{"formula": "tetragonal ZrNbSn2Sb2 (zirconium niobium tin antimonide)", "sg": "P4mm", "case": "at the lattice parameters of ZrNbGe2Sb2", "xc": "DFT (r2SCAN)", "mean nearest-neighbour distance [Å]": 2.812, "mean distance d_avg of the 8 nearest atoms from the Sn site [Å]": 2.795}
{"formula": "monoclinic TaNbAs4 (tantalum niobium arsenide)", "sg": "Cm", "case": "uniaxial strain ∥ [001]: -1.5%", "xc": "GAM", "remark": "without LO-TO splitting", "highest phonon wavenumber at q = 0 (without LO–TO splitting) [cm⁻¹]": 283}
{"formula": "PtCl3I", "sg": "C2/m", "xc": "r2SCAN+D3(BJ)", "volume [A^3/atom]": 25.1}
{"formula": "trigonal RbHgAlF6 (rubidium mercury aluminum fluoride)", "sg": "P312", "case": "at the lattice parameters of RbHgGaF6", "xc": "DFT (PBEsol)", "theoretical direct band gap [eV]": 3.196}
{"formula": "monoclinic IrSnTe (iridium tin telluride)", "sg": "P2_1/c", "xc": "DFT (r2SCAN)", "volume [A^3/atom]": 22.7}
{"formula": "cubic intermetallic Y2PtAg", "sg": "Fm-3m", "xc": "DFT (PBEsol)", "remark": "without LO-TO splitting", "highest phonon wavenumber at q = 0 (without LO–TO splitting) [cm⁻¹]": 170}
{"formula": "tetragonal Ge1 O2", "sg": "I4_1/amd", "xc": "hybrid DFT (HSE06)", "volume [A^3/atom]": 10.3, "experiment": "Ge1 O2 (P42/mnm): volume 9.26 Å³/atom (diffraction)"}
{"formula": "monoclinic Cd2 Se1 Te3 Zn2", "sg": "C2", "xc": "MACE-MPA-0 (machine-learned potential)", "K_0 [GPa]": 42}
{"formula": "monoclinic Bi1 S1 Sb1 Se1 Te1", "sg": "Cm", "case": "-1% (100) biaxial strain", "xc": "rVV10", "remark": "without LO-TO splitting", "highest phonon wavenumber at q = 0 (without LO–TO splitting) [cm⁻¹]": 221}
{"formula": "CoZn2", "sg": "P-3m1", "xc": "DFT (r2SCAN)", "density [g/cm3]": 8.233, "mean nearest-neighbour distance [Å]": 2.545, "lattice parameter along the a axis [Å]": 2.633, "lattice constant c [Å]": 6.374, "mean distance d_avg of the 12 nearest atoms from the Co site [Å]": 2.589}
{"formula": "tetragonal MgGa2Se4 (magnesium gallium selenide)", "sg": "P-42m", "xc": "HISS", "theoretical band gap [eV]": 2.64, "experiment": "MgGa2Se4 (defect chalcopyrite-like, tetragonal, I-4): band gap 2.96 eV (powder, 300 K, UV-Vis-NIR diffuse reflectance)"}
{"formula": "trigonal Au2 Ca2 P1 Sb1", "sg": "P3m1", "case": "under an applied pressure of 3 GPa", "xc": "HSEsol+SOC", "theoretical band gap [eV]": 0.00}
{"formula": "orthorhombic Nb2Mo3Si (niobium molybdenum silicide)", "sg": "Cmmm", "xc": "TPSS", "remark": "doubtful: it includes the strain energy of another functional's geometry", "heat of formation [eV/atom]": -0.17}
{"formula": "cubic W6ZnSi (tungsten zinc silicide)", "sg": "Pm-3", "xc": "DFT (PBEsol)", "lowest optical-branch frequency at the BZ center (negative for an imaginary mode) [cm⁻¹]": 119.7, "λ": 0.434, "electron mean free path λ (300 K) [nm]": 6.007}
{"formula": "HfSiO4", "sg": "I41/amd", "case": "-3% biaxial strain in the (001) plane", "xc": "DFT (r2SCAN)", "lowest optical-branch frequency at the BZ center (negative for an imaginary mode) [cm⁻¹]": 100.0, "lattice thermal conductivity (κ_xx + κ_yy + κ_zz)/3 at 300 K [W/(m K)]": 20.19, "κ_L perpendicular to c at 300 K [W/(m K)]": 20.32, "c-axis κ_lat at 300 K [W/(m K)]": 19.93, "Tr(κ_L)/3 at 300 K with zero isotopic mass variance [W/(m K)]": 20.32, "experiment": "unstrained HfSiO4 (I41/amd): thermal conductivity 13.3 W/(m K) (polycrystal, 97.6% dense, 303 K, laser flash and hot disk), thermal conductivity 11 W/(m K) (polycrystal, 295 K)"}
{"formula": "rhombohedral Sr2AuP (strontium gold phosphide)", "sg": "R-3m", "xc": "WC", "remark": "doubtful: it relaxed to a cell whose proportions differ from the given one's by over 8%", "energy difference ΔE with respect to the Fm-3m phase [meV atom⁻¹]": 113.3}
{"formula": "tetragonal intermetallic Mg3TiRh4", "sg": "P4/mmm", "xc": "DFT (PBEsol)", "remark": "without LO-TO splitting", "highest phonon wavenumber at q = 0 (without LO–TO splitting) [cm⁻¹]": 347}
{"formula": "trigonal Cd2 Pb4 Se5 Te1", "sg": "P-3m1", "case": "+1.5% (0001) biaxial strain, out-of-plane dimension fixed", "xc": "WC", "theoretical band gap [eV]": 0.24}
{"formula": "tetragonal InAl4Sb5 (indium aluminum antimonide)", "sg": "I-4m2", "xc": "hybrid DFT (HSE06)", "aggregate shear-wave velocity V_S [km s⁻¹]": 2.599, "Debye temperature from elastic constants [K]": 275.6}
{"formula": "orthorhombic intermetallic Ca2Au3Ga", "sg": "Pmm2", "xc": "r2SCAN+rVV10", "remark": "doubtful: it includes the strain energy of another functional's geometry", "heat of formation [eV/atom]": -0.74}
{"formula": "tetragonal HfTaSi (hafnium tantalum silicide)", "sg": "P4/nmm", "xc": "optB88-vdW", "density of electronic states g(E) within roughly 0.2 eV on either side of the Fermi level [states/eV per atom]": 0.415}
{"formula": "Mg2HfTiAg8", "sg": "Immm", "xc": "r2SCAN+SOC", "density of electronic states g(E) within roughly 0.4 eV on either side of the Fermi level [states/eV per atom]": 0.404}
{"formula": "rhombohedral Pb4 Se4 Sn1 Te1", "sg": "R3m", "xc": "rVV10", "heat of formation [eV/atom]": -0.52}
{"formula": "hexagonal intermetallic Co5In", "sg": "P-62m", "xc": "PBEsol+DMFT", "largest paramagnetic-state d-shell local moment at long times [Bohr magnetons]": 0.771, "max. instantaneous d moment [Bohr magnetons]": 1.602, "quasiparticle mass enhancement": 2.268}
{"formula": "cubic intermetallic Hf2RuPd", "sg": "Fm-3m", "xc": "hybrid DFT (HSE06)", "remark": "doubtful: it includes the strain energy of another functional's geometry", "heat of formation [eV/atom]": -0.78}
{"formula": "L12 ZrRh3", "sg": "Pm-3m", "xc": "DFT (LDA)", "lowest optical-branch frequency at the BZ center (negative for an imaginary mode) [cm⁻¹]": 161.8}
{"formula": "orthorhombic intermetallic Ti3Mo5", "sg": "Cmmm", "xc": "DFT (PBEsol)", "volume [A^3/atom]": 15.2}
{"formula": "ZrNiCuSi2", "sg": "I-4m2", "xc": "SOGGA", "heat of formation [eV/atom]": -0.80}
{"formula": "Ca3MgC6", "sg": "Pm", "xc": "hybrid DFT (HSE06)", "remark": "doubtful: it includes the strain energy of another functional's geometry", "E_mix (ref. Mg2C3 and Ca2C3, both Pnnm) [meV atom⁻¹]": 20.22}
{"formula": "Ba2CrSbO6", "sg": "Fm-3m", "case": "+1.5% biaxial strain in the (111) plane, other dimensions held", "xc": "DFT (r2SCAN)", "max. atomic spin moment m_s [Bohr magnetons]": 2.607, "elastic strain energy [meV atom⁻¹]": 7.134, "average in-plane stress (tensile positive) [GPa]": 5.599}
{"formula": "orthorhombic Al1 As1 Ga1 Sb1", "sg": "Pmc2_1", "xc": "PET-MAD-S 1.6+D3(BJ) (machine-learned potential)", "Debye temperature from elastic constants [K]": 303.9}
{"formula": "BaSr3Ge2Se8", "sg": "Pm", "xc": "DFT (r2SCAN)", "remark": "doubtful: the cell and its end members may not have kept one structure", "E_mix (ref. Ba2GeSe4 and Sr2GeSe4, both P21/m) [meV atom⁻¹]": 11.45}